Simulation summary

Compound  Symmetry  Case  experimental value  Method  Remark  Result
tetragonal SiS$_2$  #122  [110] axis strained by +2.25%, remaining dimensions unchanged  -  HSE12s  -  calculated minimum direct energy gap 4.524 eV
Cs$_2$KSc$_3$Te$_6$  #12  -  -  r2SCAN meta-GGA  -  calculated minimum direct energy gap 1.672 eV
Mg6SnO8  Fm-3m  -  -  HSE06 hybrid DFT  -  calculated minimum direct energy gap 5.572 eV
InAl$_4$As$_4$Sb  #44  -  -  evGW0@r2SCAN  -  calculated minimum direct energy gap 1.815 eV
2-MnP4  P-1  +2% biaxial strain in the (010) plane, other dimensions held  unstrained MnP4 (monoclinic 8-layer (8L), C2/c): band gap 0.28 eV (single crystal, thermal gap, twice the resistivity activation energy, resistivity vs temperature)  DD-RSH-CAM  -  calculated minimum direct energy gap 2.067 eV
RbInSe  Cmcm  +2% uniaxial strain along [010], other dimensions held  -  HSE06 hybrid DFT  -  calculated minimum direct energy gap 0.344 eV; strain energy per atom 1.721 meV atom⁻¹; uniaxial tensile stress (negative in compression) 0.762 GPa
BeZn$_4$SeTe$_4$  #44  (100) biaxial strain, ε$_∥$ = +1.5%, ε$_⊥$ = 0  -  HSE06 hybrid DFT  -  calculated minimum direct energy gap 2.223 eV
ScZn2SbO6  R3  +1.2% uniaxial strain along [0001]  -  HSE06 hybrid DFT  -  calculated minimum direct energy gap 4.481 eV
beta-NaFeO2-type ZnGeN$_2$  -  under uniaxial strain of +1% in the [100] direction  unstrained ZnGeN2 (Pna21): band gap 3.2 eV (powder, diffuse reflectance at room temperature)  DFT (PBEsol)  -  calculated minimum direct energy gap 1.819 eV
Ba$_3$Hf$_2$O$_7$  #139  biaxially strained by +0.75% in the (100) plane  -  GW (G0W0@r2SCAN)  -  calculated minimum direct energy gap 5.152 eV
Zn$_2$Mg$_2$SeTe$_3$  #160  -  -  DD-RSH-CAM  -  calculated minimum direct energy gap 2.961 eV
Sn6STe5  P-3m1  on the lattice of Pb6STe5  -  MN15-L  doubtful: the gap is so narrow that the bands may be crossed or inverted  calculated minimum direct energy gap 0.111 eV
wurtz-stannite Cu$_2$CdSiSe$_4$  -  under uniaxial strain of +1% in the [100] direction  -  HSE06 hybrid DFT  -  calculated minimum direct energy gap 1.569 eV; strain energy per atom 0.496 meV atom⁻¹; uniaxial tensile stress (negative in compression) 0.693 GPa
cubic perovskite YAlO$_3$  #221  -  -  evGW@r2SCAN  -  calculated minimum direct energy gap 6.240 eV
K2TiTeO6  Fm-3m  -  -  HSE06 hybrid DFT  -  calculated minimum direct energy gap 2.997 eV
LiIn$_2$NbO$_6$  #146  -  -  DD-r2SCANH  -  calculated minimum direct energy gap 5.516 eV